At the DFT-PBEsol level, rock-salt magnesium selenide (+1.8% shear strain between [110] and [001]) shows an isotropic average of the lattice thermal conductivity tensor at 300 K of 11.14 W m-1 K-1 and a mean κ_lat of the monoisotopic crystal at T = 300 K of 11.47 W m-1 K-1.
At the DFT-r2SCAN level, AlN (space group F-43m) shows an isotropic average of the lattice thermal conductivity tensor at 300 K of 314.9 W m-1 K-1 and a mean κ_lat of the monoisotopic crystal at T = 300 K of 315.5 W m-1 K-1. In the lab, AlN (phase not stated) shows a thermal conductivity of 209 W/(m K) (ceramic, sintered with 5% Y2O3 + 1.0% C, yttrium aluminate second phase).
According to DFT-r2SCAN, Na2ZnO2 (space group I4/mmm, No. 139) has an isotropic average of the lattice thermal conductivity tensor at 300 K of 5.656 W m-1 K-1, a phonon thermal conductivity perpendicular to the c-axis at 300 K of 5.173 W m-1 K-1, a c-axis lattice thermal conductivity at 300 K of 6.622 W m-1 K-1 and a mean κ_lat of the monoisotopic crystal at T = 300 K of 5.777 W m-1 K-1.
According to PET-OMAD-S (machine-learned potential), BaMgS2 (space group Pnma) has an isotropic average of the lattice thermal conductivity tensor at 300 K of 2.187 W m-1 K-1 and a mean κ_lat of the monoisotopic crystal at T = 300 K of 2.215 W m-1 K-1.
According to DFT-PBEsol, HP3-silicon(IV) sulfide has an isotropic average of the lattice thermal conductivity tensor at 300 K of 10.48 W m-1 K-1, a phonon thermal conductivity perpendicular to the c-axis at 300 K of 9.466 W m-1 K-1, a c-axis lattice thermal conductivity at 300 K of 12.52 W m-1 K-1 and a mean κ_lat of the monoisotopic crystal at T = 300 K of 10.64 W m-1 K-1.
According to PET-MAD-S 1.6 (machine-learned potential), cadmoselite (cadmium(II) selenide) (-0.75% uniaxial strain along [11-20]) (remark: doubtful) has an isotropic average of the lattice thermal conductivity tensor at 300 K of 7.260 W m-1 K-1, a phonon thermal conductivity perpendicular to the c-axis at 300 K of 6.861 W m-1 K-1, a c-axis lattice thermal conductivity at 300 K of 8.058 W m-1 K-1 and a mean κ_lat of the monoisotopic crystal at T = 300 K of 7.430 W m-1 K-1. In experiments on unstrained CdSe (P63mc), the thermal conductivity is 7.498 W/(m K) (295 K, photopyroelectric diffusivity and effusivity). In experiments on unstrained CdSe (hexagonal, point group 6mm, P63mc), the thermal conductivity is 6.2 W/(m K) (single crystal, in the basal plane, 293 K) and the thermal conductivity is 6.9 W/(m K) (single crystal, along c, 293 K).
At the PET-OMat-S (machine-learned potential) level, MgZnSSe (space group P63mc, No. 186) (at 1 GPa) shows an isotropic average of the lattice thermal conductivity tensor at 300 K of 11.79 W m-1 K-1, a phonon thermal conductivity perpendicular to the c-axis at 300 K of 13.60 W m-1 K-1, a c-axis lattice thermal conductivity at 300 K of 8.175 W m-1 K-1 and a mean κ_lat of the monoisotopic crystal at T = 300 K of 12.31 W m-1 K-1.
At the DFT-PBEsol level, InAlN2 (space group R-3m) (at 6 GPa) (remark: doubtful) shows an isotropic average of the lattice thermal conductivity tensor at 300 K of 16.68 W m-1 K-1, a c-axis lattice thermal conductivity at 300 K of 16.55 W m-1 K-1 and a mean κ_lat of the monoisotopic crystal at T = 300 K of 16.70 W m-1 K-1.
At the PET-OMat-S (machine-learned potential) level, zinc tin diphosphide (ZnSnP2) (space group P-4m2, No. 115) (remark: doubtful) shows an isotropic average of the lattice thermal conductivity tensor at 300 K of 42.96 W m-1 K-1, a phonon thermal conductivity perpendicular to the c-axis at 300 K of 45.25 W m-1 K-1, a c-axis lattice thermal conductivity at 300 K of 38.37 W m-1 K-1 and a mean κ_lat of the monoisotopic crystal at T = 300 K of 50.48 W m-1 K-1. In experiments on ZnSnP2 (I-42d), the thermal conductivity is 4.2 W/(m K) (polycrystal, 300 K, flash thermal diffusivity).
At the PET-OMAD-S+D3(BJ) (machine-learned potential) level, magnesium indate (MgIn2O4) (space group Imma, No. 74) shows an isotropic average of the lattice thermal conductivity tensor at 300 K of 16.47 W m-1 K-1 and a mean κ_lat of the monoisotopic crystal at T = 300 K of 16.58 W m-1 K-1.
According to PET-OMat-S+D3(BJ) (machine-learned potential), zircon-type hafnium(IV) silicate has an isotropic average of the lattice thermal conductivity tensor at 300 K of 18.35 W m-1 K-1, a phonon thermal conductivity perpendicular to the c-axis at 300 K of 17.35 W m-1 K-1, a c-axis lattice thermal conductivity at 300 K of 20.35 W m-1 K-1 and a mean κ_lat of the monoisotopic crystal at T = 300 K of 18.48 W m-1 K-1. As measured, HfSiO4 (I41/amd) has a thermal conductivity of 13.3 W/(m K) (polycrystal, 97.6% dense, 303 K, laser flash and hot disk) and a thermal conductivity of 11 W/(m K) (polycrystal, 295 K).
At the PET-OMat-S (machine-learned potential) level, 4H-zinc monosulfide (space group P63mc, No. 186) shows an isotropic average of the lattice thermal conductivity tensor at 300 K of 26.94 W m-1 K-1, a phonon thermal conductivity perpendicular to the c-axis at 300 K of 28.02 W m-1 K-1, a c-axis lattice thermal conductivity at 300 K of 24.80 W m-1 K-1 and a mean κ_lat of the monoisotopic crystal at T = 300 K of 29.18 W m-1 K-1. In experiments on ZnS (wurtzite, P63mc), the thermal conductivity is 27 W/(m K) (in the basal plane). In experiments on ZnS (zincblende, F-43m), the thermal conductivity is 26.4 W/(m K) (273 K, mineral) and the thermal conductivity is 0.26 W/(cm K), or 26 W/(m K) (300 K).